Calculated properties

Within r²SCAN, LaKTe2 [#166] is found to have a volume of 39.3 Å³/atom. Experimentally, it has a volume of 38.36 Å³/atom (diffraction).

Within LDA, SnPbSi2 [R3m] is found to have a volume of 27.7 Å³/atom.

Within PET-MAD-S 1.6 (machine-learned potential), BaPdP [P63/mmc] is found to have a volume of 24.3 Å³/atom.

Within r²SCAN, Mg4HgSSe4 [#160] is found to have a volume of 26.2 Å³/atom.

Mn3Pt [P63/mmc] was studied in r²SCAN (remark: doubtful: a missing or small moment may come from starting with too little spin, or none), where its volume equals 11.6 Å³/atom. Experimentally, Mn3Pt (Pm-3m) has a volume of 14.08 Å³/atom (diffraction).

Within HSE, Zn2MgCu3Ir6 [#35] is found to have a volume of 13.8 Å³/atom.

Ag3CdPt6 [#6] (biaxially strained by +1.5% in the (010) plane) was studied in HSE, where its volume equals 16.3 Å³/atom.

BiIn4Sb3 [#215] (uniaxial strain ε = +1.6% along [001]) was studied in vdW-DF2, where its volume equals 41.3 Å³/atom.

Within GGA-PBEsol, CMn2 [#164] is found to have a volume of 9.5 Å³/atom.

Within PBEsol+D3(BJ), SnCdAsSb [#160] (uniaxial strain ε = +3% along [0001]) is found to have a volume of 30.4 Å³/atom.

AlRhF6 [R-3] (+3% uniaxial strain along [1-100]) was studied in vdW-DF-C09, where its volume equals 10.8 Å³/atom.

Within PET-MAD-S 1.6 (machine-learned potential), gallium tantalate (GaTaO4) [#65] (uniaxial strain ε = +2% along [100]) is found to have a volume of 11.0 Å³/atom.